DFT results

Task: estimate the HSE result for orthorhombic FeWV6 (Amm2, #38) (ε_biax = +0.5% in the (001) plane).
Answer: average volume per atom 13.0 Å^3/atom

Experimentally, unstrained SnGa5La3O14 (P321) has a volume of 13.19 Å³/atom (diffraction).
Task: estimate the PET-OMAD-S (machine-learned potential) result for langasite-type SnGa5La3O14 (ε_biax = -1% in the (0001) plane).
Answer: average volume per atom 13.4 Å^3/atom

Task: estimate the GGA-PBEsol result for Cs3NbO2S2 (Imm2).
Answer: average volume per atom 35.2 Å^3/atom

Task: estimate the HSE result for monoclinic Sc3AsS (P2_1/m, #11).
Answer: average volume per atom 20.3 Å^3/atom

Q: What does r²SCAN give for ScPd8 (I4/mmm)?
A: The average volume per atom is 15.3 Å^3/atom.

Task: estimate the HSE result for trigonal ZnLiNaTe2 (P3m1, #156) (ε_biax = +1.5% in the (0001) plane).
Answer: average volume per atom 27.0 Å^3/atom

Measurements on Pb3O4 (P42/mbc) find a volume of 18.20 Å³/atom (293 K, diffraction).
Q: What does GGA-PBEsol give for Pb3O4 (P42/mbc)?
A: The average volume per atom is 18.6 Å^3/atom.

Experiment gives CaGe2O5 (P-1) at ambient pressure a volume of 11.35 Å³/atom (diffraction).
Q: What does GGA-PBEsol give for triclinic CaGe2O5 (at 3 GPa)?
A: The average volume per atom is 11.2 Å^3/atom.